Simulation summary

Formula & Space group & System & Functional & Remark & Theoretical bandgap [eV] & measured \\
\hline
V$_{3}$Mo & #63 & (010)-oriented surface, 4.2 Å slab & r²SCAN & - & 0.00 & - \\
LiMgRh$_{2}$Zn$_{2}$ & #1 & - & optPBE-vdW & - & 0.00 & - \\
CoNi$_{2}$Te$_{2}$ & #72 & (010)-oriented surface, 10.4 Å slab & HSE & - & 0.00 & - \\
YSO & Cmce & - & HISS+SOC & - & 2.69 & - \\
SrTa2O6 & C2/m & - & HSEsol & - & 5.69 & SrTa2O6 (Pnma): band gap 4.4 eV (powder, diffuse-reflection absorption spectroscopy) \\
TiNb$_{2}$ & #139 & (110)-oriented surface, 11.5 Å slab & HSE & - & 0.00 & - \\
ordered InP$_{0.25}$As$_{0.5}$Sb$_{0.25}$ & #121 & (100)-oriented surface, 9.2 Å slab & HISS & - & 0.00 & - \\
PtPdSi$_{2}$ & #11 & (010)-oriented surface, 7.1 Å slab & r²SCAN+rVV10 & - & 0.00 & - \\
RhNi$_{3}$ & #139 & (100)-oriented surface, 5.3 Å slab & r²SCAN & - & 0.00 & - \\
Au$_{3}$Cu & #139 & (100)-oriented surface, 4.0 Å slab & HSE & - & 0.00 & bulk Au3Cu (ordered L1_2, Pm-3m): band gap 0 eV (metallic, no gap) \\
ordered Mg$_{0.25}$Cd$_{0.5}$Hg$_{0.25}$Te & - & (11$\bar{2}$0) slab, ~9 Å thick, outermost Te replaced by Se & DFT-LDA & - & 1.01 & - \\
LaCoN$_{3}$ & #2 & - & HISS+SOC & - & 1.86 & - \\
CuZn$_{8}$ & #139 & (100)-oriented surface, 8.0 Å slab & HSE & - & 0.00 & - \\
Y$_{6}$GeTe$_{3}$Se$_{2}$ & #12 & (010)-oriented surface, 12.4 Å slab & r²SCAN & - & 0.00 & - \\
CuSnSbSe3 & P21/m & (010) surface, 8.0 Å film & SCAN+rVV10 & - & 0.60 & - \\
TiSi2-type RuAl$_{2}$ & - & (100)-oriented surface, 3.5 Å slab & r²SCAN & - & 0.00 & bulk RuAl2 (Fddd): band gap 0.3 eV (polycrystal, 95% dense, Arrhenius fit of resistivity above 500 K) \\
IrRhZnGa & #216 & - & HSE & - & 0.00 & - \\
Ca$_{3}$Y & #129 & (110)-oriented surface, 8.0 Å slab & HISS & - & 0.00 & - \\
Sc$_{4}$RuZn & #123 & - & HSE & - & 0.00 & - \\
Cu$_{2}$ZnGeSe$_{4}$ & #42 & - & HSE03 & - & 0.63 & Cu2ZnGeSe4 (tetragonal): band gap 1.63 eV \\
ordered PbS$_{0.5}$Te$_{0.5}$ & #12 & (001)-oriented surface, 7.2 Å slab & HSE & - & 0.44 & - \\
TaVPt$_{4}$Ni$_{2}$ & #21 & - & N12 & - & 0.00 & - \\
Sr2N2Cl & C2/c & (010) surface, 4.1 Å film & HSE & doubtful & 0.39 & - \\
Y4Co2Ni6SiGe7 & I-42m & - & GGA-PBEsol & - & 0.00 & - \\